{"compound": "B1 Ho1 Ni2", "space_group": "P6422", "method": "r²SCAN+rVV10", "cell volume per atom [Å^3/atom]": 13}
{"compound": "B2 O6 Sc1 Y1", "space_group": "R-3", "method": "r²SCAN+rVV10", "cell volume per atom [Å^3/atom]": 11}
{"compound": "TbAlSi2", "space_group": "P-3m1", "method": "r²SCAN", "cell volume per atom [Å^3/atom]": 20}
{"compound": "Au6 Ba12 Pt1", "space_group": "R-3", "method": "r²SCAN", "cell volume per atom [Å^3/atom]": 43}
{"compound": "Fe1 Mn1 Si1", "space_group": "P-3m1", "method": "r²SCAN", "cell volume per atom [Å^3/atom]": 12}
{"compound": "MnCo2Ga4", "space_group": "P4/mmm", "method": "r²SCAN", "cell volume per atom [Å^3/atom]": 14}
{"compound": "La2 Se1 Sn1", "space_group": "R-3m", "method": "r²SCAN", "cell volume per atom [Å^3/atom]": 33}
{"compound": "silicon disulfide", "space_group": "P21/c", "method": "r²SCAN+rVV10", "cell volume per atom [Å^3/atom]": 24, "observed": "SiS2 (I-42d): volume 21.34 Å³/atom (diffraction)"}
{"compound": "Hf6 N1 O1", "space_group": "R-3", "method": "r²SCAN+rVV10", "cell volume per atom [Å^3/atom]": 17}
{"compound": "Br4 Cr1 Li1", "space_group": "P2/c", "method": "r²SCAN+rVV10", "cell volume per atom [Å^3/atom]": 25}
{"compound": "Li3Pd4Sb", "space_group": "I4/mmm", "method": "r²SCAN+rVV10", "cell volume per atom [Å^3/atom]": 14}
{"compound": "Sb2TeSe2", "space_group": "R-3m", "method": "r²SCAN+rVV10", "cell volume per atom [Å^3/atom]": 29, "observed": "Sb2TeSe2 (R3m): volume 28.79 Å³/atom (diffraction)"}
{"compound": "Cu1 Hg3 Se4", "space_group": "I-42m", "method": "r²SCAN", "cell volume per atom [Å^3/atom]": 27}
{"compound": "Al1 Fe2 Ho1", "space_group": "Pmma", "method": "r²SCAN", "cell volume per atom [Å^3/atom]": 17}
{"compound": "Li1 Mg3 Pb2", "space_group": "Pn-3m", "method": "r²SCAN", "cell volume per atom [Å^3/atom]": 26}
{"compound": "Cu2 K1 Nb1 Se4", "space_group": "Ama2", "method": "r²SCAN", "cell volume per atom [Å^3/atom]": 26, "observed": "volume 25.42 Å³/atom (diffraction)"}
{"compound": "Fe4 Mn1", "space_group": "Fmmm", "method": "r²SCAN", "cell volume per atom [Å^3/atom]": 12}
{"compound": "Cd3 Ho2 Pt2", "space_group": "Cmmm", "method": "r²SCAN", "cell volume per atom [Å^3/atom]": 22}
{"compound": "Rh1 Sm1 Sn1", "space_group": "P-62m", "method": "r²SCAN", "cell volume per atom [Å^3/atom]": 22}
{"compound": "VIr5", "space_group": "Cmmm", "method": "r²SCAN", "cell volume per atom [Å^3/atom]": 14}
{"compound": "double perovskite tricalcium tungstate", "method": "r²SCAN", "cell volume per atom [Å^3/atom]": 13, "observed": "volume 12.91 Å³/atom (diffraction)"}
{"compound": "Cs4HfO4", "space_group": "P21/c", "method": "r²SCAN", "cell volume per atom [Å^3/atom]": 26}
{"compound": "SrAs2S4", "space_group": "P1", "method": "r²SCAN+rVV10", "cell volume per atom [Å^3/atom]": 25}
{"compound": "Au2 Sb2 Sr1", "space_group": "P21/m", "method": "r²SCAN+rVV10", "cell volume per atom [Å^3/atom]": 25}
{"compound": "dihafnium silicide", "space_group": "I4/mcm", "method": "optB86b-vdW", "cell volume per atom [Å^3/atom]": 18}
{"compound": "strontium oxide", "space_group": "P63/mmc", "method": "r²SCANh", "cell volume per atom [Å^3/atom]": 20, "observed": "SrO (Fm-3m): volume 14.99 Å³/atom (diffraction)"}
{"compound": "La2 P1 Si1", "space_group": "Cmcm", "method": "HSE06", "cell volume per atom [Å^3/atom]": 27}
{"compound": "molybdenum(III) oxide", "space_group": "R-3c", "method": "HSE06", "cell volume per atom [Å^3/atom]": 11}
{"compound": "chalcopyrite BeSiSb2", "space_group": "I-42d", "method": "HSE06+D3", "cell volume per atom [Å^3/atom]": 23}
{"compound": "Ca2 Pt8 Si1", "space_group": "Amm2", "method": "r²SCAN", "cell volume per atom [Å^3/atom]": 18}
{"compound": "Al6 O14 Sr5", "space_group": "Cmc21", "method": "r²SCAN", "cell volume per atom [Å^3/atom]": 14}
{"compound": "GeAs2", "space_group": "Pbam", "method": "r²SCAN+D4", "cell volume per atom [Å^3/atom]": 24}